Computed values

[hybrid DFT (HSE06)] NaCuBrI (space group P3m1, no. 156): calculated band gap = 2.85 eV
[GW (G0W0@r²SCAN)] Zn6SSeTe4 (space group Cm, no. 8): calculated band gap = 2.31 eV
[rVV10] V2ReS6 (space group Cm, no. 8), using the Ta2ReS6 cell parameters: calculated band gap = 0.00 eV
[DFT (r2SCAN)] CrPt4Au3 (space group I4/mmm, no. 139), using the CrPt4Cu3 cell parameters: calculated band gap = 0.00 eV
[DFT (r2SCAN)] calcium titanium oxide (CaTiO3) (space group P4/mbm, no. 127): calculated band gap = 2.36 eV; vs measured: CaTiO3 (Pnma): band gap = 3.51 eV (powder, 295 K, UV-vis)
[hybrid DFT (HSE06)] Na2CdBr4 (space group Cmmm, no. 65), uniaxially strained by -0.75% along [001]: calculated band gap = 4.38 eV
[hybrid DFT (HSE06)] In2BP2As (space group Cm, no. 8): calculated band gap = 0.71 eV
[MS-B86bl] V2CrMo (space group P4/mmm): calculated band gap = 0.00 eV
[TM] BaIr2Ga5 (space group Immm): calculated band gap = 0.00 eV
[rev-vdW-DF2] AgTe2O5 (space group C2/c, no. 15), +0.8% equibiaxial strain in (001): calculated band gap = 0.00 eV
[HSE12] tantalum monoarsenide (TaAs) (space group Pnma, no. 62): calculated band gap = 0.00 eV
[AM05] strontium nitride fluoride (Sr2NF) (space group Fd-3m, no. 227): calculated band gap = 1.51 eV
[DFT (r2SCAN)] Sr2Ir (space group I4/mcm, no. 140): calculated band gap = 0.00 eV
[DD-RSH-CAM] Ca3Ga3Si2SbO14 (space group P321), +3% biaxial strain in the (0001) plane: calculated band gap = 7.07 eV
[hybrid DFT (HSE06)] Cd2LaPt (space group Cmcm, no. 63): calculated band gap = 0.00 eV
[hybrid DFT (HSE06)] Ba2Ru2AsPF2 (space group Imma, no. 74), [100]–[001] shear strain: +1.5%: calculated band gap = 0.00 eV
[rev-vdW-DF2] TaRe2Se4Te2 (space group P3m1, no. 156): calculated band gap = 0.00 eV
[HSE12s] WRu4 (space group I4/m, no. 87): calculated band gap = 0.00 eV
[vdW-DF] MgGa2SnN4 (space group Amm2, no. 38): calculated band gap = 0.25 eV
[DFT-PBEsol] Cd3Zn3S2Te4 (space group P3m1, no. 156): calculated band gap = 0.00 eV
[DFT (r2SCAN)] VTi2S2Se4 (space group P3m1), on the lattice of TaTi2S2Se4: calculated band gap = 0.00 eV
[hybrid DFT (HSE06)] Ti4Ir2Si3Ge (space group Imma, no. 74): calculated band gap = 0.00 eV
[DFT-PBEsol] Nb3W3Ga2 (space group R32, no. 155), +1.5% (11-20) biaxial strain, out-of-plane dimension fixed: calculated band gap = 0.00 eV
[DFT (r2SCAN)] BaLi4Sb2 (space group R-3m): calculated band gap = 0.82 eV